| Compound | Symmetry | Case | Theory | Remark | Result | expt. |
|---|---|---|---|---|---|---|
| CaB₂S₄ | I4/m, tetragonal | - | DFT-HSE06 | - | me* 0.51 m₀ | - |
| C₄H₁₀Se | P2₁, monoclinic | - | PET-OMAD-S+D3(BJ) (machine-learned potential) | - | min. optical phonon freq. at Γ (imag. as negative) 50.23 cm-1 | - |
| AlB₂N₂P | P3m1, trigonal | - | DFT-PBEsol | - | V/N 9.4 Å^3/atom | - |
| Y₈Se₃ | R-3m, rhombohedral | - | DFT-PBEsol | - | density of states N(E) averaged over approximately EF ± 0.4 eV 1.063 states/eV per atom | - |
| InB5N4P2 | P-6m2 | - | rVV10 | - | density of states N(E) averaged over approximately EF ± 0.4 eV 0.155 states/eV per atom | - |
| TaTi₂ | Fd-3m, cubic | - | DFT-HSE06 | - | density of states N(E) averaged over approximately EF ± 0.2 eV 0.876 states/eV per atom; spin polarization ratio near the Fermi energy -64.91 %; max. atomic spin moment ms 0.960 μB | - |
| Mo₂ReSnS₈ | Amm2, orthorhombic | - | rVV10 | - | density of states N(E) averaged over approximately EF ± 0.4 eV 0.310 states/eV per atom; total energy with respect to the Pmm2 configuration with 57% unlike-atom pairs -6.635 meV atom⁻¹ | - |
| Ti₄S₂Te₃Se₃ | Pm, monoclinic | - | r2SCAN+rVV10 | - | formation energy -1.08 eV/atom | - |
| CaFeSb₂O₆ | R3, rhombohedral | fixed CaFeBi₂O₆ cell | PBEsol+SOC | - | max. atomic spin moment ms 3.598 μB; highest atom-resolved orbital moment mL in absolute value 0.020 μB | - |
| MnCoB₂ | Pmc2₁, orthorhombic | P = 6 GPa | HISS | - | magnetization M 1.08 μB/atom | Co0.5Mn0.5B (alloy, Pnma) at ambient pressure: saturation moment per atom 0.4245 μB (VSM) |
| Rb2BaSn2Se4 | C2/m | - | DFT-HSE06 | - | me* 0.32 m₀ | - |
| Zr₃PdSi₃ | C2/m, monoclinic | +3% biaxial strain parallel to (001) | DFT-r2SCAN | - | lattice parameter a 10.48 Å; b-axis length 4.022 Å; lattice parameter c 12.78 Å; calculated density 6.139 g/cm3; mean NN distance 2.570 Å; shortest Pd–X distance (X in the first shell) 2.435 Å | - |
| Ti₃FeCu | Fmmm, orthorhombic | - | PET-OMat-S (machine-learned potential) | - | V/N 15.3 Å^3/atom | - |
| NaRuO₃ | R-3c, rhombohedral | - | SevenNet-l3i5 (machine-learned potential) | not the ground state | GH 39.37 GPa; modulus of elasticity (Hill average) 108.3 GPa; elastic constant C11 240.0 GPa; elastic constant C12 130.5 GPa; elastic constant C13 95.89 GPa; elastic constant C33 200.7 GPa | - |
| SnGe | P63/mmc | - | DFT-r2SCAN | doubtful | total-energy difference E − E_Amm2 19.26 meV atom⁻¹ | - |
| Ti₂Rh₂GaAl | P-6m2, hexagonal | - | RPA@r2SCAN | - | formation energy -0.76 eV/atom | - |
| K₂TeO₂F₄ | I4/m, tetragonal | fixed Rb₂TeO₂F₄ cell | SevenNet-l3i5 (machine-learned potential) | - | incompressibility 7 GPa | - |
| C₇H₄Br₂O | P2₁/m, monoclinic | biaxially strained by +3% in the (010) plane, cell otherwise fixed | DFT-r2SCAN | - | calculated bandgap energy 2.27 eV | - |
| NaSrTiBiO₆ | F-43m, cubic | - | MS0 | - | calculated bandgap energy 1.23 eV | - |
| TiCuB | P-3m1 | -3% biaxial strain in the (0001) plane | DFT-PBEsol | doubtful: the average over energy may be far from the value at the Fermi level itself, and can even change the other way | density of states N(E) averaged over approximately EF ± 0.2 eV 0.530 states/eV per atom | - |
| Bi₂SbGaS₆ | R3m, rhombohedral | P = 3 GPa | HSE06+D3(BJ) | - | calculated bandgap energy 0.54 eV | - |
| LaVGeN | P4/nmm, tetragonal | - | PET-OMat-S (machine-learned potential) | - | min. optical phonon freq. at Γ (imag. as negative) 94.06 cm-1 | - |
| Mg₆MnO₈ | Fm-3m, cubic | +1% uniaxial deformation along [001] | BEEF-vdW | - | magnetization M 0.20 μB/atom | - |
| Li₂AuSb | F-43m, cubic | -0.75% uniaxial deformation along [110] | DFT-PBEsol | - | calculated density 8.031 g/cm3; mean NN distance 2.812 Å; shortest Au–X distance (X in the first shell) 2.811 Å; longest center-to-vertex distance in the Au coordination polyhedron 2.821 Å; mean ε_trans 0.281 % | - |
| La2AlSi | Amm2 | -4.5% biaxial strain in the (010) plane | DFT-r2SCAN | - | calculated bandgap energy 0.00 eV | - |
| MgPb3Se2Te2 | Cmmm | - | DFT-r2SCAN | - | formation energy -0.69 eV/atom | - |
| MnAu₂Ag₆ | P-1, triclinic | - | DFT-PBEsol | - | magnetization M 0.47 μB/atom | - |
| Ta2TiSiC4 | P3m1 | - | DFT-PBEsol | without LO-TO splitting | maximum zone-center phonon frequency (no LO-TO splitting) 721 cm-1 | - |
| CoPt₆Cu₅ | Immm, orthorhombic | - | EAM (force field) | - | min. optical phonon freq. at Γ (imag. as negative) 68.07 cm-1 | - |
| LiCrS₂ | P-3m1, trigonal | - | WC | not the ground state | magnetization M 0.75 μB/atom | - |
| Sr₂TiNbO₆ | C2/m, monoclinic | - | DFT-r2SCAN | - | density of states N(E) averaged over approximately EF ± 0.2 eV 0.213 states/eV per atom | - |
| PdPt₂SbTe | P2₁/m, monoclinic | - | PET-OMat-S (machine-learned potential) | - | GH 21.07 GPa; modulus of elasticity (Hill average) 58.10 GPa; Hill-averaged Poisson ratio 0.379; longitudinal acoustic velocity (polycrystalline average) 3.022 km s⁻¹; aggregate shear-wave velocity VS 1.336 km s⁻¹; Debye temperature from elastic constants 162.8 K | - |